Within PBEsol, the (110) surface of VNbN2 (Cmc21) (11.8 Å film) is found to have a work function of 2.9 eV.
Within PBE0@PBE, Hf2Se3S (Cm) is found to have a calculated smallest direct gap of 1.819 eV. Measurements on Hf2Se3S (alloy, P-3m1) find a band gap of 1.35 eV (300 K, optical absorption edge).
A neutral Se vacancy defect (v_Se) (site 4 of 4) in a sheet of GeSb₂Se₄ (relative to the pure elements, supercell of 28 atoms) was studied in rev-vdW-DF2 (remark: doubtful), where its formation energy equals 1.4 eV.
Within PBEsol, a Cd₂PI(112̄0) slab (R3m, rhombohedral) (8.7 Å slab) is found to have an electron affinity of 3.9 eV.
A (111)-oriented slab of In (indium metal) (roughly 9 angstroms thick) was studied in PBEsol, where its lattice constant a equals 5.264 Å, its mean distance to the nearest neighbour equals 3.158 Å and its height between the outermost atoms equals 7.116 Å.
A Bi dopant on a Sn site (Bi_Sn) in Si₄Ge₃Sn (P3m1, trigonal) (site fraction 1/4) was studied in optB86b-vdW, where its density of states within about 0.4 eV of the Fermi level equals 0.164 states/eV per atom.
Within r2SCAN, a neutral Se vacancy defect (v_Se) in a sheet of GaSe (gallium(II) selenide) (with +2% equibiaxial in-plane strain applied to a 36-atom cell) is found to have an ionization potential of 5.7 eV.
Within LDA, a 2D sheet of Bi₂Te₂Se (R3̄m, rhombohedral) (3-layer slab) is found to have an electron affinity of 5.0 eV.
Within r²SCAN0, a 2D sheet of CdCl2-type nickel dichloride (layer count 1) is found to have an electron affinity of 3.0 eV.
Within EAM (force field), FeCoPt (Imm2) is found to have a volume of 12 Å³ per atom.
The (010) surface of Al5PAs3Sb (Cm) (8.1 Å film) was studied in HSE06@PBE, where its calculated smallest direct gap equals 1.848 eV.
KMo3Te3 (P63/m) was studied in PBEsol, where its lattice constant a equals 9.595 Å, its lattice constant c equals 4.562 Å, its density equals 6.481 g/cm³, its mean distance to the nearest neighbour equals 2.843 Å and its shortest distance between two atoms equals 2.626 Å. As measured, it has a = 9.6, c = 4.6 Å.
A (111)-oriented slab of Sn (elemental tin) (about 8 Å thick, with antimony in place of the outermost tin) was studied in PBEsol, where its work function equals 4.6 eV.
The (001) facet of WGe₂ (tungsten digermanide) (I4/mmm, tetragonal) (12.3 Å slab) was studied in r2SCAN, where its density of states within about 0.2 eV of the Fermi level equals 0.594 states/eV per atom.
A 2D sheet of LaTe₃ (lanthanum tritelluride) (Cmcm, orthorhombic) (2-layer slab) was studied in PBEsol+D3(BJ), where its calculated band gap equals 0.0 eV. In experiments on bulk LaTe3 (Cmcm), the band gap is 0 eV (a metal, no gap).
HfTi₂N₃ (I4/mmm, tetragonal) was studied in PBEsol, where its lattice constant a equals 3.060 Å and its lattice constant c equals 12.99 Å.
Within PBEsol, a neutral Si vacancy defect (v_Si) in MoSiC₂ (R3m, rhombohedral) (calculated in a cell of 28 atoms) (remark: doubtful: the average over energy may be far from the value at the Fermi level itself, and can even change the other way) is found to have a density of states within about 0.4 eV of the Fermi level of 0.417 states/eV per atom.
The (11-20) surface of WN2 (P63/mmc) (5.9 Å film) was studied in PBE, where its surface energy equals 3.3 J/m².
Within r²SCAN+rVV10, a 2D sheet of BiSbS₃ (Cm, monoclinic) (3-layer slab) (remark: doubtful) is found to have an ionization potential of 6.4 eV.
The (001) surface of rock-salt PbTe (Fm-3m) (6.4 Å film) was studied in HSE06 (remark: doubtful: the k-points may have missed a band edge, or a crossing of bands), where its calculated smallest direct gap equals 1.679 eV. In the lab, bulk PbTe (rocksalt, Fm-3m) shows a smallest direct gap of 0.32 eV (300 K, direct).
Within PBE, Sn substituting for In in Sc3InN4 (I4/mmm) (1 in 4) is found to have a substitution energy of 0.6 eV.
Within revPBE, a neutral interstitial Li atom (Liᵢ) in ZnSb₂O₄ (zinc antimonite) (P4₂/mbc, tetragonal) (relative to the pure elements, supercell of 28 atoms) (remark: doubtful: it includes the strain energy of another functional's geometry) is found to have a formation energy of 0.0 eV.
Within MACE-MPA-0 (machine-learned potential), the (100) facet of NbP₂ (niobium diphosphide) (C2/m, monoclinic) (15.4 Å slab) is found to have a surface energy of 1.8 J/m².
A neutral P vacancy defect (v_P) (6-fold site) in P₄Te₃ (R3̄m, rhombohedral) (calculated in a cell of 28 atoms) was studied in PBE+D3(BJ), where its mean outward shift of the defect site's first shell of neighbours equals -0.084 Å and its largest shift of a host atom equals 0.581 Å.
an α-elemental iron(001) slab (9.8 Å slab) was studied in AM05, where its net magnetic moment equals 2.5 μB per atom.
Within RPBE, an InAl₃(0001) slab (P6₃/mmc, hexagonal) (7.7 Å slab) is found to have a work function of 3.6 eV.
A Sb dopant on a Pb site (Sb_Pb) in TaPbS₂ (P6₃/mmc, hexagonal) (site fraction 1/8) was studied in LDA, where its lattice constant a equals 3.300 Å, its lattice constant c equals 17.59 Å, its mean distance from the doped site to its 2 nearest neighbours equals 2.815 Å and its change in volume per atom equals -0.375 %.
Within PBE, a Sn₂SSe(112̄0) slab (R3̄m, rhombohedral) (4.2 Å slab) is found to have a surface energy of 0.1 J/m².
corundum-type indium sesquioxide (R3̄c, rhombohedral) was studied in HSE06@PBE, where its calculated band gap equals 2.7 eV. Measurements on it find a band gap of 3.0 eV (corundum type, approximate).
Within LDA, a 2D sheet of Ge₄SSe₃ (Pmc2₁, orthorhombic) (layer count 1) is found to have an ionization potential of 4.4 eV.
Within PBEsol, a neutral Ge vacancy (site 2 of 2) in Ge3N4 (P31c) (28-atom cell) is found to have a net spin moment of the cell of 4 μB.
1T-titanium(IV) selenide (P3̄m1, trigonal) was studied in LDA, where its density of states within about 0.2 eV of the Fermi level equals 0.330 states/eV per atom and its mean Fermi velocity equals 4.287 10⁵ m/s.